Calculated properties

We ran DFT (r2SCAN) on Hf3ZrNb2Al2 (Pmmm) and found that its mean atomic volume is 19.4 Å^3/atom.
When NiTa2O6 (P321) is calculated with r2SCAN+U, the magnetization M is 0.00 μB/atom.
When NaSbP2S6 (P21) is calculated with DFT (r2SCAN), the mean atomic volume is 23.7 Å^3/atom.
We ran Boltzmann equation in r2SCAN on half-Heusler TaCoSn (temperature: 300) and found that its BTE-calculated mean phonon thermal conductivity κ$_{ph}$ at 300 K using the r²SCAN functional is 23.22 W m⁻¹ K⁻¹, its lattice contribution to the thermal conductivity along the least conducting axis at 300 K, calculated by solving the BTE with the r²SCAN functional is 23.22 W m⁻¹ K⁻¹, its ratio of maximum to minimum directional lattice thermal conductivity at 300 K from the Boltzmann transport equation with the r2SCAN functional is 1.00, its mean fractional phonon linewidth at T = 300 K from r²SCAN Boltzmann transport calculations is 0.50 % and its wave-like tunneling fraction of the lattice thermal conductivity at 300 K from the Boltzmann transport equation with r2SCAN is 0.00 %. In experiments on it, the thermal conductivity is 5.7 W/(m K) (300 K, less the electrons' part).
We ran r2SCAN+rVV10 on the (11-1) surface of SbClF6 (C2/m) and found that its VBM depth below vacuum is 9.35 eV.
We ran DFT (r2SCAN) on ScHfTe$_{3}$ (Imm2, no. 44) and found that its spin polarization P of the electric current (P < 0 for minority spin) is 0.00 %, its minimum plasma frequency over all directions is 2.21 eV, its largest principal plasma frequency is 3.92 eV, its electron mean free path–resistivity product λρ_0 is 24.9 10⁻¹⁶ Ω m², its minimum ρλ over the transport axes is 17.0 10⁻¹⁶ Ω m² and its ρλ along the worst axis is 48.2 10⁻¹⁶ Ω m².
When Ir$_{6}$Zn$_{2}$B (Fm$\bar{3}$m, no. 225) is calculated with DFT (r2SCAN), the mean atomic volume is 13.6 Å^3/atom.
We ran derived from displacements and Berry phases for the dielectric response (r2SCAN+U) on Gd2CuTiO6 (P21/c) and found that its mean wavenumber of the polar vibrational modes is 195 cm^-1.
We ran r2SCAN+rVV10 on K$_{2}$HfTe$_{2}$Cl (P6$_{3}$/mmc, no. 194) and found that its compression modulus is 37 GPa.
When Y$_{4}$CoSc$_{3}$W$_{4}$O$_{24}$ (Cc, no. 9) is calculated with r2SCAN+rVV10, the mass density is 6.55 g/cm³, the decomposition energy (negative if stable) is 4 meV/atom and the cohesion energy is 6.94 eV atom⁻¹.
We ran hybrid DFT (HSE06) on Sr$_{2}$SnO$_{4}$ (strontium orthostannate) (Cmce, no. 64) and found that its calculated E$_{g}$ is 4.61 eV. When it is measured, the optical gap is 4.6 eV (roughly, at an unstated temperature, by optical absorption).
When SrMnTh$_{2}$N$_{5}$ (I4/mcm, no. 140) is calculated with DFT (r2SCAN), the compression modulus is 155 GPa.
When AgCu$_{2}$Sc$_{3}$Se$_{6}$ (P31m, no. 157) (temperature: 900, bands: hse06, carriers: electrons, doping: 19) is calculated with AMSET without the carriers' screening of phonons (r2SCAN's bands fitted to HSE06's, with spin-orbit coupling), the AMSET-calculated electron mobility μ$_{e}$ at 900 K is 4 cm²/Vs, the electron mobility μ$_{e}$ at 900 K along the second-highest-mobility axis (AMSET) is 6 cm²/Vs, the Fröhlich scattering fraction for electrons in the impurity-free crystal at 900 K is 93 %, the inverse electron lifetime due to polar phonons in the impurity-free crystal at 900 K is 334.8 per ps, the electron mobility at n = 10¹⁹ cm⁻³ and 900 K (AMSET) is 4 cm²/Vs and the electrical conductivity σ calculated with AMSET for 10¹⁹ cm⁻³ electron doping at 900 K is 6 S/cm.
We ran DFT (r2SCAN) on CrMnSi$_{4}$ (C222, no. 21) and found that its decomposition energy (negative if stable) is 68 meV/atom and its electronic density of states at the Fermi level N(E$_{F}$) is 0.14 per eV per atom.
When Zn2MnO3 (Cmc21) (temperature: 300) is calculated with Boltzmann equation in r2SCAN (remark: without scattering by spins), the average lattice thermal conductivity at 300 K (r2SCAN) is 18.3 W m⁻¹ K⁻¹, the lattice contribution to the thermal conductivity along the least conducting axis at 300 K, calculated by solving the BTE with the r²SCAN functional is 16.72 W m⁻¹ K⁻¹ and the ratio of maximum to minimum directional lattice thermal conductivity at 300 K from the Boltzmann transport equation with the r2SCAN functional is 1.28.
We ran DFT (r2SCAN) on Ni$_{2}$MnS$_{3}$ (R$\bar{3}$c, no. 167) and found that its maximum on-site magnetic moment is 4.07 μ_B, its saturation magnetization is 0.00 T and its energy by which FM order is favored over the best competing order is -76 meV per magnetic atom.
We ran DFT (r2SCAN) on In2Ga3O7 (C2/m) and found that its magnetization M is 0.00 μB/atom.
We ran DFT (r2SCAN) on RbHgCdF$_{6}$ (F$\bar{4}$3m, no. 216) and found that its shear modulus is 21 GPa and its elastic modulus is 56 GPa.
When Mn$_{4}$Ni$_{3}$As$_{4}$ (P$\bar{4}$3m, no. 215) is calculated with DFT-PBEsol, the phonon-limited resistivity along the most conductive direction at 300 K is 37.90 μΩ·cm, the mean current spin polarization ⟨P⟩ (e-ph scattering only) is 47 %, the absolute value of the average spin polarisation of the phonon-limited current is 47 % and the maximum spin polarization of the phonon-limited current over all directions is 47 %.
When AlS (aluminum monosulfide) (P6$_{3}$/mmc, no. 194) is calculated with hybrid DFT (HSE06), the magnetization M is 0.00 μB/atom.
When LiAg$_{3}$Ni$_{3}$O$_{8}$ (R$\bar{3}$m, no. 166) (temperature: 300) is calculated with Boltzmann equation in PET-MAD, on a structure that the potential relaxed and DFT didn't, the average lattice thermal conductivity at 300 K from the Boltzmann transport equation with a machine-learned potential is 19.11 W m⁻¹ K⁻¹, the lattice thermal conductivity (LTC) along the highest-LTC direction, MLFF-based BTE, 300 K is 23.82 W m⁻¹ K⁻¹, the lowest directional lattice thermal conductivity at 300 K from the Boltzmann transport equation with a machine-learning interatomic potential is 16.75 W m⁻¹ K⁻¹, the ratio of κ$_{L}$ along the most conductive direction to that along the least conductive at 300 K (Boltzmann transport, ML interatomic potential) is 1.42, the average isotopically pure lattice thermal conductivity at 300 K (BTE, machine-learning potential) is 19.70 W m⁻¹ K⁻¹ and the average phonon broadening relative to mode frequency at 300 K from the BTE with a machine-learning force field is 0.88 %.
When Mo$_{4}$BS$_{8}$Br$_{3}$ (P$\bar{6}$, no. 174) is calculated with r2SCAN+rVV10, the magnetization M is 0.00 μB/atom.
When Mg11NiO12 (P4/mmm) is calculated with r2SCAN+U, the phonon mean free path at 50% cumulative lattice thermal conductivity at 300 K (BTE, r2SCAN+U) is 177.5 nm and the four-phonon scattering fraction for heat-carrying modes at 300 K from the Boltzmann transport equation with r2SCAN+U is 5.2 %.
When Mn$_{2}$Fe$_{3}$Ni$_{3}$ (R$\bar{3}$m, no. 166) is calculated with DFT (r2SCAN), the compression modulus is 163 GPa.